Calculated properties

formula, space group, case, experimental value, method, remark, result
Ti2Ni2InBi, I-42d, -, -, vdW-DF3-opt2, doubtful, electron effective mass 0.78 electron masses
dolomite-type SrMgC2O6, -, -, -, r2SCAN+D3(BJ), -, volume 11 Å³ per atom
2H-NbS2, P63/mmc, +2.4% biaxial strain in the (0001) plane, -, LDA (VWN)+SOC, -, density of states within about 0.2 eV of the Fermi level 1.004 states/eV per atom
KSrP, F-43m, -, -, r2SCAN meta-GGA, -, volume 34 Å³ per atom
ramsdellite titanium dioxide, Pnma, at 20 GPa, "TiO2 (anatase, I41/amd) at ambient pressure: refractive index = 2.554 (at 589 nm); TiO2 (rutile, P42/mnm) at ambient pressure: exciton binding energy = 4 meV", HSE06+BSE, -, binding energy of the lowest direct exciton 0.447 eV; energy of the lowest bright exciton 3.479 eV; refractive index at 589 nm with excitons 2.733
ZrTe (zirconium monotelluride), P-6m2, -, volume = 23.68 Å³/atom (diffraction), N12-SX, -, volume 24 Å³ per atom
Ag2Sc2S3Se, C2, +2% biaxial strain in the (001) plane, -, PBEsol0, -, calculated band gap 3.3 eV
Li2ScBO4, I-4, -, -, DFT (PBEsol), -, elastic constant C33 130.4 GPa; elastic constant C44 61.77 GPa; Poisson's ratio (Hill average) 0.318; longitudinal speed of sound in a polycrystal 7.373 km/s; transverse speed of sound in a polycrystal 3.812 km/s; elastic Debye temperature 597.0 K